First-principles data

Q: What does DFT (PBEsol) give for AlHoSiO [P4/nmm] (temperature: 300, doping: 20) (remark: 4f levels left out)?
A: The electron m*_cond at n = 10²⁰ cm⁻³ and 300 K is 0.28 m_e, the N_v*K* for electrons (n = 10²⁰ cm⁻³, T = 300 K) is 3.8, the hole conductivity effective mass m*_c (p = 10²⁰ cm⁻³, T = 300 K) is 0.31 m_e, the complexity factor (p-type, 10²⁰ carriers/cm³, 300 K) is 16.5 and the two-signed Seebeck coefficient at room temperature is 0 uV/K.

Task: estimate the r2SCAN+rVV10 result for La3P2I [P-3m1].
Answer: current spin polarization (I_maj − I_min)/(I_maj + I_min) 0.0 %

Task: estimate the r2SCAN meta-GGA result for caesium sulfate [P-3m1].
Answer: net magnetization 0.00 μB per atom

Q: What does r2SCAN meta-GGA give for Cd4KP3 [P4/mmm]?
A: The cell volume per atom is 25.0 Å3/atom.
Experiment gives Cd4KP3 (R-3m) a volume of 24.20 Å³/atom (200 K, diffraction).

Task: estimate the r2SCAN+rVV10 result for Cu4KS3 [Cmcm].
Answer: E_form -0.49 eV atom⁻¹

Q: What does DFT-LDA give for SrLiSb [P-6m2]?
A: The net magnetization is 0.00 μB per atom.

Q: What does r2SCAN+rVV10 give for Al3PdNb2 [P6_3/mmc]?
A: The net magnetization is 0.00 μB per atom.

Task: estimate the r2SCAN+rVV10 result for braggite Pt3PdS4.
Answer: electron density-of-states effective mass 0.97 m_e, m*_e along the lightest axis 0.57 m_e, electron effective mass in the heaviest direction 1.48 m_e, splitting between the lowest and next conduction bands at the conduction band minimum 1.28 eV, m*_DOS,h 4.24 m_e and lowest hole effective mass in any crystal direction 0.62 m_e

Task: estimate the r2SCAN meta-GGA result for Zn2NCl [P21].
Answer: cell volume per atom 16.9 Å3/atom

Q: What does r2SCAN meta-GGA give for InZn2NaS4 [R-3m] (temperature: 300)?
A: The lattice thermal conductivity along the most conductive direction at room temperature (BTE, r2SCAN) is 5.93 W m-1 K-1, the minimum over directions of the r2SCAN lattice thermal conductivity (LTC) at room temperature is 2.60 W m-1 K-1, the κ_ph anisotropy (most conductive over least conductive direction) at room temperature in r2SCAN is 2.3, the κ_L (avg., isotopically pure, 300 K, r2SCAN-BTE) is 4.93 W m-1 K-1, the four-phonon contribution to the total scattering rate of heat-carrying phonons at room temperature (BTE, r2SCAN) is 8 % and the phonon mean free path at 50% cumulative lattice thermal conductivity at room temperature (BTE, r2SCAN) is 32.2 nm.

Task: estimate the r2SCAN+rVV10 result for Ba2NO6H3 [P-62m].
Answer: computed bandgap energy 3.11 eV

Task: estimate the a calculation of effective masses (r2SCAN on HSE06's structure, without spin-orbit coupling) result for AuAg3Se2 [Cmme].
Answer: mean hole effective mass m_h* 0.43 m_e, electron density-of-states effective mass 0.30 m_e, m*_e along the lightest axis 0.15 m_e, electron effective mass in the heaviest direction 1.28 m_e, splitting between the lowest and next conduction bands at the conduction band minimum 0.67 eV and m*_DOS,h 0.54 m_e